Computed values

* VF5 (vanadium(V) fluoride) (space group Cc), under 1 GPa pressure: rVV10 (remark: doubtful: two programs disagree under rVV10) volume 13.3 Å³ per atom; vs measured: VF5 (Pnma) at ambient pressure: volume = 14.16 Å³/atom (diffraction)
* Li2BaSnO4 (space group I-42m): GGA-PBEsol static dielectric constant 10.9
* Ga4Al3Sb4As3 (space group R3m): HISS+SOC calculated band gap 0.38 eV
* Cd4PbSe5 (space group Imm2), shear strain of +1.8% between the [100] and [010] directions: PBEsol+D3(BJ) energy relative to the unstrained cell 0.150 meV/atom, shear stress 0.096 GPa